Compound; Symmetry; System; Functional; Remark; Calculated band gap [eV]; expt.
tetragonal Pb₂TiSnO₆; P4/mmm; -; hybrid DFT (HSE06); -; 3.48; -
trigonal In₃GaS₄; P3m1; -; GW (G0W0@PBE); -; 1.52; -
orthorhombic Mo₂RhPt; Pmm2; biaxially strained by +1.6% in the (100) plane; DFT-PBEsol; -; 0.00; -
SrSc2ZrO6; I-42m; on the lattice of BaSc2ZrO6; DFT-PBEsol; -; 2.83; -
L12 Fe₃Ga; -; magnetic moments reversed on every other (111) plane; vdW-DF2; -; 0.00; -
tetragonal GeO₂ (germanium(IV) oxide); I4₁/amd; -; GW (G0W0@PBE); -; 4.56; GeO2 (rutile, P42/mnm): band gap 4.68 eV
Ga6InAlN8; P-42m; +1% biaxial strain in the (001) plane; GLLB-SC; -; 2.74; -
PbCdTe2; R-3m; -1.5% biaxial strain in the (0001) plane; DFT (LDA); -; 0.00; -
TiReGe; P-62m; +2% uniaxial strain along [11-20]; WC; -; 0.00; -
orthorhombic BC₂N; Pmm2; ε_[010] = +4.5%, uniaxial; GW (G0W0@PBE); -; 2.57; unstrained BC2N (phase not stated): band gap 2.0 eV
hexagonal Cu₆Ir₃Pt; P6̄m2; pressure: 4 GPa; PBE+D3(BJ)-ATM; -; 0.00; -
rhombohedral Zn₂SeTe; R3m; -; HSE06@PBE; -; 1.36; ZnSe0.5Te0.5 (alloy, F-43m): band gap 2.3 eV
trigonal Cu₂ClI; P3m1; -; rSCAN; -; 0.92; -
rhombohedral Zr₃N₂; R3̄c; biaxially strained by -1% in the (101̄0) plane; DFT-PBEsol; -; 0.00; -
cubic ZnCr₂O₄ (zinc chromite); Fd3̄m; biaxially strained by -1.2% in the (001) plane; r²SCANh; not the ground state; 3.51; -
orthorhombic Ba₂CaAs₂; Cmc2₁; biaxially strained by +3.6% in the (001) plane; DFT-PBEsol; -; 0.90; -
orthorhombic TiSiO₄ (titanium orthosilicate); Cmmm; biaxially strained by +1% in the (001) plane; GW (G0W0@PBEsol); -; 2.90; -
WMoBi2Cl2; P-6m2; -; DFT (LDA); -; 0.00; -
MgSc2V2Cd; Cmmm; +2.4% biaxial strain in the (001) plane, other dimensions held; LAK; -; 0.00; -
WTiCN; P-3m1; -; DFT-PBEsol; -; 0.00; -
monoclinic Hg₂Zn₂S₃Se; Pm; -; DFT-PBEsol; -; 0.00; -
rhombohedral Cu₃NbSe₃S; R3m; biaxially strained by -1% in the (112̄0) plane; GLLB-SC; -; 2.29; -
GaAlN2; Pm; +1.5% biaxial strain in the (100) plane; DFT-PBE; -; 1.65; -
tetragonal RuNiCu; I4mm; cell parameters taken from CoNiCu; SCAN; -; 0.00; -
rutile tin(IV) oxide; P4₂/mnm; -; DFT-PBE; -; 0.77; band gap 3.8 eV (rutile, powder, UV-vis-NIR diffuse reflectance)
HfW2S3Se3; -; sheet, +1.5% biaxial strain in its plane; HSE06@PBE; -; 0.73; -
tetragonal TiSnS₄; I4̄; ε_[001] = -1.5%, uniaxial; DFT-PBEsol; -; 0.77; -
Lu2ZnS4; Fd-3m; on the lattice of Lu2CdS4; LAK; -; 1.63; unstrained Lu2ZnS4 (olivine type, Pnma): band gap 3.7 eV
BiCl₃ (bismuth(III) chloride); -; 2D form, uniaxially strained in-plane by -0.8%, normal to a shortest lattice vector; r²SCAN+SOC; -; 3.04; -
Hf₃S₅Se; -; 2D form, +0.75% in-plane biaxial strain; hybrid DFT (HSE06); -; 1.95; -
tetragonal PbAl₂HfO₆; I4̄2m; -; DFT (r2SCAN); -; 2.78; -
orthorhombic HfSn₃O₈; Cmmm; pressure: 1.5 GPa; HSE06@PBE; -; 2.51; -